First-principles data

Calculations on Zn4SSeTe2 (Pm) with PBE yield a ρ of 5.086 g/cm^3, a mean nearest-neighbour (NN) spacing of 2.473 angstrom, a cell parameter a of 7.216 angstrom, a lattice parameter b of 4.172 angstrom, a unit cell dimension c of 7.221 angstrom and a lattice angle β of the conventional cell of 109.5 °.
In the lab, RuGe (P213) shows a = 4.847 Å (X-ray diffraction). With PBE, we obtain for B20 RuGe (P213) a ρ of 9.850 g/cm^3, a mean nearest-neighbour (NN) spacing of 2.469 angstrom, a cell parameter a of 4.893 angstrom and a mean distance between the ruthenium site and the 13 closest atoms of 2.799 angstrom.
Experimentally, unstrained HfN (NaCl type, Fm-3m) has a density of 13.8 g/cm³ (X-ray density). With r²SCAN, we obtain for δ-HfN (+1.5% biaxial strain in the (001) plane) a ρ of 13.60 g/cm^3, a mean nearest-neighbour (NN) spacing of 2.242 angstrom, a shortest Hf nearest-neighbour distance of 2.242 angstrom, a distance from Hf to its farthest first-shell neighbor of 2.289 angstrom and a relative change in the (001) interplanar spacing of -0.599 %.
With PBE, we obtain for Y4Ga3AlN8 (P-4) a ρ of 5.120 g/cm^3, a mean nearest-neighbour (NN) spacing of 2.054 angstrom, a cell parameter a of 5.178 angstrom, a unit cell dimension c of 8.514 angstrom and a mean distance between the yttrium site and the 4 closest atoms of 2.287 angstrom.
Calculations on PdSc2SnO6 (P-6m2) with PBEsol yield a ρ of 5.522 g/cm^3, a mean nearest-neighbour (NN) spacing of 2.047 angstrom, a cell parameter a of 3.527 angstrom, a unit cell dimension c of 11.47 angstrom and a mean distance between the palladium site and the 5 closest atoms of 2.023 angstrom.
With PBE, we obtain for Ga2Al3P5 (I-4m2) a ρ of 2.986 g/cm^3, a mean nearest-neighbour (NN) spacing of 2.382 angstrom, a cell parameter a of 3.897 angstrom, a unit cell dimension c of 27.48 angstrom and a mean distance between the phosphorus site and the 4 closest atoms of 2.384 angstrom.
With PBEsol, we obtain for WSb (P63/mmc) a ρ of 12.01 g/cm^3, a cell parameter a of 4.355 angstrom and a unit cell dimension c of 5.147 angstrom.
Calculations on GeBiIn3Te7 (P3m1) with rVV10 yield a ρ of 6.453 g/cm^3, a mean nearest-neighbour (NN) spacing of 3.020 angstrom, a cell parameter a of 4.387 angstrom, a unit cell dimension c of 23.45 angstrom and a mean distance between the indium site and the 6 closest atoms of 3.089 angstrom.
Calculations on Bi3Te2O (P-3m1) with PBE+D3(BJ) yield a ρ of 8.984 g/cm^3, a mean nearest-neighbour (NN) spacing of 2.855 angstrom, a cell parameter a of 4.082 angstrom, a unit cell dimension c of 23.01 angstrom and a mean distance between the oxygen site and the 3 closest atoms of 2.373 angstrom.
With PBEsol, we obtain for Pt2CuZn (Fm-3m) a ρ of 15.94 g/cm^3, a mean nearest-neighbour (NN) spacing of 2.599 angstrom, a cell parameter a of 6.003 angstrom and a mean distance between the zinc site and the 8 closest atoms of 2.599 angstrom.
Experiment gives NaOH (Cmcm) a density of 2.03 g/cm³ and a = 3.404 Å (alpha, orthorhombic, 300 K, Cmcm setting, synchrotron powder X-ray diffraction, on the paper's own axes). With PBE, we obtain for α-NaOH (Cmcm) (started as P21/m) a ρ of 1.956 g/cm^3, a mean nearest-neighbour (NN) spacing of 1.426 angstrom, a cell parameter a of 3.435 angstrom, a unit cell dimension c of 3.420 angstrom and a shortest distance between sodium and a neighbouring atom of 2.332 angstrom.
Calculations on MoSb2 (Pnnm) with PBE yield a ρ of 7.848 g/cm^3, a mean nearest-neighbour (NN) spacing of 2.716 angstrom, a cell parameter a of 6.322 angstrom, a lattice parameter b of 6.999 angstrom, a unit cell dimension c of 3.247 angstrom and a mean distance between the molybdenum site and the 6 closest atoms of 2.738 angstrom.
With PBEsol, we obtain for Sr2HfNbO6 (P4/mmm) a ρ of 6.743 g/cm^3, a mean nearest-neighbour (NN) spacing of 2.187 angstrom, a cell parameter a of 4.056 angstrom, a unit cell dimension c of 8.124 angstrom and a mean distance between the niobium site and the 6 closest atoms of 2.021 angstrom.
When Sn (phase not stated) is measured, the density is 7.3 g/cm³ (293 K, higher of two allotrope values). With PBEsol, we obtain for Sn (Fm-3m) a ρ of 7.459 g/cm^3, a mean nearest-neighbour (NN) spacing of 3.343 angstrom, a cell parameter a of 4.728 angstrom and a mean distance between the tin site and the 12 closest atoms of 3.343 angstrom.
With r²SCAN, we obtain for InGaAs2 (R-3m) a ρ of 6.638 g/cm^3, a mean nearest-neighbour (NN) spacing of 2.717 angstrom, a cell parameter a of 3.886 angstrom, a unit cell dimension c of 19.19 angstrom and a mean distance between the arsenic site and the 6 closest atoms of 2.757 angstrom.
Calculations on LuYO2F2 (R3m) with PBEsol yield a ρ of 7.344 g/cm^3, a mean nearest-neighbour (NN) spacing of 2.276 angstrom, a cell parameter a of 3.742 angstrom, a unit cell dimension c of 18.68 angstrom and a mean distance between the lutetium site and the 8 closest atoms of 2.307 angstrom.
Calculations on In3AlB2N6 (Cm) with rev-vdW-DF2 yield a ρ of 5.413 g/cm^3, a mean nearest-neighbour (NN) spacing of 1.753 angstrom, a cell parameter a of 12.38 angstrom, a lattice parameter b of 2.969 angstrom, a unit cell dimension c of 8.955 angstrom and a lattice angle β of the conventional cell of 117.2 °.
With PBE, we obtain for IrCuAl2 (P4/mmm) a ρ of 9.476 g/cm^3, a mean nearest-neighbour (NN) spacing of 2.596 angstrom, a cell parameter a of 2.994 angstrom, a unit cell dimension c of 6.055 angstrom and a mean distance between the iridium site and the 8 closest atoms of 2.615 angstrom.
With PBE, we obtain for Pd3In3Sn2 (R3m) a ρ of 8.304 g/cm^3, a mean nearest-neighbour (NN) spacing of 2.812 angstrom, a cell parameter a of 4.532 angstrom, a unit cell dimension c of 30.40 angstrom and a d_avg (In site to first-shell neighbours) of 3.371 angstrom.
In the lab, ZnSnO3 (R-3) shows a = 5.284, c = 14.091 Å (powder, X-ray diffraction). Calculations on ilmenite-type ZnSnO3 (R-3) with LDA yield a ρ of 6.938 g/cm^3, a mean nearest-neighbour (NN) spacing of 2.011 angstrom, a cell parameter a of 5.269 angstrom, a unit cell dimension c of 13.86 angstrom and a mean distance between the zinc site and the 6 closest atoms of 2.128 angstrom.
With PBE+D3(BJ), we obtain for SnGeS2Se2 (P-3m1) a ρ of 5.089 g/cm^3, a mean nearest-neighbour (NN) spacing of 2.578 angstrom, a cell parameter a of 3.634 angstrom, a unit cell dimension c of 11.79 angstrom and a mean distance between the germanium site and the 6 closest atoms of 2.580 angstrom.
Calculations on PtNi2Cu (P-6m2) with PBE yield a ρ of 12.29 g/cm^3, a mean nearest-neighbour (NN) spacing of 2.561 angstrom, a cell parameter a of 2.640 angstrom, a unit cell dimension c of 8.415 angstrom and a mean distance between the platinum site and the 12 closest atoms of 2.651 angstrom.
With LDA, we obtain for ScAlN2 (R-3m) a ρ of 4.348 g/cm^3, a mean nearest-neighbour (NN) spacing of 2.096 angstrom, a cell parameter a of 3.011 angstrom, a unit cell dimension c of 14.59 angstrom and a mean distance between the aluminum site and the 6 closest atoms of 2.068 angstrom.
Calculations on ZnGeN2 (R3m) with PBE yield a ρ of 5.753 g/cm^3, a mean nearest-neighbour (NN) spacing of 1.892 angstrom, a cell parameter a of 3.224 angstrom, a unit cell dimension c of 15.97 angstrom and a d_avg (Ge site to first-shell neighbours) of 1.794 angstrom.
With PBE+D3(BJ), we obtain for Sn2S3Se (Cm) (Cm order with 33% unlike pairs) a ρ of 4.907 g/cm^3, a mean nearest-neighbour (NN) spacing of 2.604 angstrom, a cell parameter a of 24.36 angstrom, a lattice parameter b of 3.706 angstrom, a unit cell dimension c of 6.411 angstrom and a lattice angle β of the conventional cell of 105.2 °.
Experimentally, CuI (P63mc) has a = 4.31 Å (wurtzite, 298 K). Experimentally, CuI (F-43m) has a density of 5.63 g/cm³ (298 K). Calculations on wurtzite CuI with PBE+D3(BJ) yield a ρ of 5.940 g/cm^3, a mean nearest-neighbour (NN) spacing of 2.581 angstrom, a cell parameter a of 4.206 angstrom, a unit cell dimension c of 6.950 angstrom and a shortest distance between copper and a neighbouring atom of 2.581 angstrom.
Calculations on Pb2Mg3S4Se (Imm2) with PBEsol yield a ρ of 4.196 g/cm^3, a mean nearest-neighbour (NN) spacing of 2.577 angstrom, a cell parameter a of 4.175 angstrom, a lattice parameter b of 4.242 angstrom, a unit cell dimension c of 31.04 angstrom and a mean distance between the magnesium site and the 4 closest atoms of 2.485 angstrom.
Calculations on SnSi3O8 (C2/m) with LDA yield a ρ of 5.281 g/cm^3, a mean nearest-neighbour (NN) spacing of 1.798 angstrom, a cell parameter a of 8.508 angstrom, a lattice parameter b of 5.657 angstrom, a unit cell dimension c of 4.326 angstrom and a lattice angle β of the conventional cell of 91.58 °.
With PBE, we obtain for CaZnPt3O8 (R3m) a ρ of 8.150 g/cm^3, a mean nearest-neighbour (NN) spacing of 2.066 angstrom, a cell parameter a of 6.207 angstrom, a unit cell dimension c of 15.00 angstrom and a mean distance between the zinc site and the 6 closest atoms of 2.256 angstrom.
With PBEsol, we obtain for wurtzite SiGe (P63mc) a ρ of 3.939 g/cm^3, a mean nearest-neighbour (NN) spacing of 2.394 angstrom, a cell parameter a of 3.901 angstrom, a unit cell dimension c of 6.444 angstrom and a mean distance between the silicon site and the 4 closest atoms of 2.398 angstrom.
With PBEsol, we obtain for CdZnGe2O6 (R3) a ρ of 6.544 g/cm^3, a mean nearest-neighbour (NN) spacing of 1.930 angstrom, a cell parameter a of 5.064 angstrom, a unit cell dimension c of 14.36 angstrom and a mean distance between the germanium site and the 6 closest atoms of 1.917 angstrom.
With PBEsol, we obtain for RuWO5 (Amm2) a ρ of 6.758 g/cm^3, a mean nearest-neighbour (NN) spacing of 1.881 angstrom, a cell parameter a of 3.734 angstrom, a lattice parameter b of 3.908 angstrom, a unit cell dimension c of 12.29 angstrom and a mean distance between the ruthenium site and the 6 closest atoms of 1.956 angstrom.